PET-OMat-S (machine-learned potential) predicts that Cd4Hg4TeS7 [P1] has a Hill-averaged shear modulus G_H of 15.40 GPa, an E_VRH of 41.72 GPa, an ω_max(Γ) of the simulation cell of 265.8 cm⁻¹, an enthalpy of mixing ΔH_mix from the I-42d end members CdHgS2 and CdHgTe2 of 13.12 meV/atom, a ν_VRH of 0.355 and a longitudinal sound velocity v_l (polycrystalline) of 3.373 km/s.
HSE06 predicts that ZnBaO2 [Cmcm] has a calculated largest gap near E_F of 3.857 eV and a calculated ε(lowest unoccupied) − ε(highest occupied) of 3.857 eV.
LDA predicts that the (100) surface of Ga5N2P3 [Imm2] (7.1 Å film) has a calculated direct gap E_g,dir of 1.468 eV.
PBEsol+D3(BJ) gives a neutral P-on-Sb antisite in B4PAs2Sb [Cm] (48-atom cell, from the pure elements) (remark: doubtful: it includes the strain energy of another functional's geometry) a formation energy E_f of -1.35 eV.
r2SCAN predicts that a ruthenium-on-iron substitution in FeF3 [I41/amd] (1/8 substitution) has a net spin magnetization integrated over the cell of 4 μ_B and a maximum atom-resolved spin moment of 4.154 μ_B.
r2SCAN predicts that a neutral cadmium monovacancy (site 1 of 3) in Cd3PbS4 [Pm] (32-site supercell) has a net spin magnetization integrated over the cell of 2 μ_B and a maximum atom-resolved spin moment of 0.494 μ_B.
MACE-MPA-0 (machine-learned potential) predicts that ordered Cd0.2Zn0.8O [I-4] has a cell volume per atom of 13.2 A^3/atom.
rev-vdW-DF2 gives Mo2NbVSe8 [Pmm2] a magnetic moment per atom of 0.00 μB per atom.
r2SCAN gives the (11-20) surface of Cu3NiCo2 [P3m1] (6.2 Å thick layer) a calculated E_g of 0.00 eV.
PBEsol gives MoZr2Mg [P4/mmm] (remark: without LO-TO splitting) a top zone-centre optical mode of 255 cm⁻¹.
LAK predicts that BiLaKCsSe4 [P2/m] (remark: doubtful) has an orientationally averaged effective hole mass (harmonic average) of 0.833 m₀.
SevenNet-0 (machine-learned potential) predicts that the (110) surface of RhVSb [F-43m] (6.4 Å thick layer) has a specific surface energy of 1.14 J/m^2.
rVV10 gives CoSeBr [C2/m] (remark: doubtful: it relaxed to a cell whose proportions differ from the given one's by over 8%) a cell volume per atom of 21.2 A^3/atom.
PBEsol gives the neutral carbon interstitial in Ni7Cr [Fm-3m] (in the nickel-rich limit, using a cell of 32 atoms) a formation energy E_f of 0.45 eV.
r2SCAN gives the (11-20) surface of Eu2PI [R-3m] (8.5 Å thick layer) a magnetic moment per atom of 3.50 μB per atom.
r2SCAN gives the (100) surface of TaNb2Al9 [C2/m] (4.3 Å film) an electron work function of 4.24 eV.
HSE06 gives GaMnLa3S7 [P63] (remark: not the ground state) a cell volume per atom of 23.1 A^3/atom. In experiments on it, the volume is 22.68 Å³/atom (diffraction).
HSE06 predicts that a thin film exposing the (110) face of PtGdSi (about 7 Å thick, with nickel in place of the outermost platinum) has an electron work function of 3.69 eV.
HSE06 predicts that BiSrO2Br [P21/m] has a unit-cell edge length a of 7.135 Å, a unit cell dimension b of 4.260 Å, a lattice constant c of 7.919 Å, a crystallographic density D_x of 5.826 g/cc, an avg. NN distance r_NN of 2.380 Å and a lattice angle β of the conventional cell of 104.6 deg.
r2SCAN gives Cs4RhO4 [C2/m] a heat of formation of -1.31 eV/atom.
HSE06 gives the (110) surface of Ti2GeSi3 [Pmm2] (6.7 Å film) (remark: doubtful: it includes the strain energy of another functional's geometry) a specific surface energy of 1.51 J/m^2.
PBEsol gives the (010) surface of MoNbTaP3 [Amm2] (8.1 Å thick layer) (remark: doubtful: the cells may differ in a second way, such as a distortion that only some of them made, so their differences needn't come from the stated change) an electronic density of states near the Fermi level (within about 0.2 eV) of 0.675 states/eV per atom.
rVV10 gives Sn5Te6 [C2/m] an electronic density of states near the Fermi level (within about 0.4 eV) of 0.530 states/eV per atom.
PET-OMAD-S (machine-learned potential) gives GeSi5 [Pmn21] a heat of formation of 0.00 eV/atom.
PBEsol predicts that Cu4PbBaO4 [I-4m2] (remark: doubtful) has an orientationally averaged effective hole mass (harmonic average) of 2.354 m₀.
HSEsol gives the (100) surface of Al2GaIn2Sb5 [I-4m2] (4.5 Å thick layer) a calculated E_g of 1.43 eV.
PBEsol gives the (100) surface of BaCuSF [P4/nmm] (4.0 Å film) a specific surface energy of 0.62 J/m^2.
HSE06 predicts that a thin film exposing the (101) face of Au2SiTe4 (approximately 10 Å thick, indexed in the unit cell of the ordered structure) has an electron work function of 5.12 eV.
PBEsol predicts that the (100) surface of Sn2Pt2NbSc [Pmn21] (4.4 Å thick layer) has an avg. NN distance r_NN of 2.584 Å, a z_max − z_min of the slab's atomic positions of 2.650 Å and a shortest interatomic distance of 2.470 Å.
HSE06 gives an iron-on-scandium substitution in NbScO4 [C2/m] (1/6 substitution) a calculated largest gap near E_F of 4.090 eV, a calculated ε(lowest unoccupied) − ε(highest occupied) of 4.090 eV, a net spin magnetization integrated over the cell of 5 μ_B and a maximum atom-resolved spin moment of 4.140 μ_B. As measured, NbScO4 (P2/c) has an optical gap of 4.8 eV (from a fit with excitons, not a Tauc plot, at room temperature, by diffuse reflectance, on a powder).
HSE06 predicts that the (0001) surface of Ag3Mg [P63/mmc] (9.5 Å thick layer) (remark: doubtful: it includes the strain energy of another functional's geometry) has a specific surface energy of 0.82 J/m^2.
r2SCAN predicts that Cl substituting for Se (next to 1 Mo and 2 Ti) in TiMo2NbSe8 [Pmm2] (1 in 16) has an electronic density of states near the Fermi level (within about 0.4 eV) of 0.498 states/eV per atom.